DFT results

SbSe₃Y in Pnma, no. 62 by r²SCAN => formation energy -1.17 eV/atom
BeCu₂S₄Si in I4̄, no. 82 by HSE06 => calculated least direct gap 2.99 eV
rutile GeO2 in P42/mnm by r²SCAN+rVV10 => shear modulus 150 GPa, Young's modulus 376 GPa; vs experimental value: shear modulus = 150 GPa (tetragonal, isotropic average), Young's modulus = 378 GPa (tetragonal, isotropic average)
hexagonal gallium monophosphide by GGA-PBEsol => net magnetic moment 0.00 μB/atom
Ag₂CrF₈ in P2₁/c, no. 14 by r²SCAN => net magnetic moment 0.00 μB/atom
dibismuth tritelluride (Bi₂Te₃) in R3̄m, no. 166 by HSE06+D3 => net magnetic moment 0.00 μB/atom
AsGaSe in Pnma, no. 62 by vdW-DF3-opt2 => net magnetic moment 0.00 μB/atom
CeIrZn₂(131) in Cmcm, no. 63 by r²SCAN => surface energy 1.36 J/m2
Nb₂Si in I4/mcm, no. 140 by r²SCAN => shear modulus 107 GPa, Young's modulus 274 GPa
C₃Hf₄Sb in P6₃/mmc, no. 194 by r²SCAN+rVV10 => shear modulus 117 GPa, Young's modulus 293 GPa
CdCuO₄V in Cmcm, no. 63 by r²SCANh => volume 12.4 Å³/atom; vs experimental value: volume = 12.72 Å³/atom (diffraction)
zirconium tungstate (ZrW₂O₈) in C2/m, no. 12 by optB86b-vdW => volume 14.8 Å³/atom; vs experimental value: ZrW2O8 (P213): volume = 17.44 Å³/atom (diffraction)
PtTl2 in I4/mcm by r²SCAN+rVV10 => density 15.16 g/cm³, energy above competing phases 13 meV/atom, cohesive energy 3.72 eV/atom, states at Fermi level 0.36 per eV per atom
Cd₁₆Hg₁₆O₃₁S in Cm, no. 8 by r²SCANh => net magnetic moment 0.00 μB/atom
B₂Se₇Tl₂ in C2/c, no. 15 by HSE06 => calculated band gap 2.13 eV
AlCdZr₂ in P4/mmm, no. 123 by r²SCAN => shear modulus 39 GPa, Young's modulus 103 GPa
tetragonal Fe2B in I4/mcm, (332) surface by r²SCAN => surface energy 2.83 J/m2
HfO₄V in P2/c, no. 13 by HSE06 (remark: the magnetic order is undecided) => largest atomic moment 0.77 μB, magnetisation 0.00 T, lead of parallel spins over the best other order -1 meV per magnetic atom
O₃₂Sr₁₆V₇W in P1̄, no. 2 by r²SCAN+U => volume 13.4 Å³/atom
Ca2SiO4 in Fd-3m by HSE06 => calculated band gap 4.03 eV
L12 tantalum trialuminide by r²SCAN => volume 15.7 Å³/atom; vs experimental value: TaAl3 (I4/mmm): volume = 15.75 Å³/atom (293 K, diffraction)
CsPrTe₃Zn in Cmcm, no. 63 by r²SCAN (remark: 4f moments left out) => net magnetic moment 0.00 μB/atom
Cr4GeS8 in F-43m by HSE06 => calculated least direct gap 0.86 eV
CaZrBi in P4/nmm, (001) surface by r²SCAN+rVV10 => work function 2.45 eV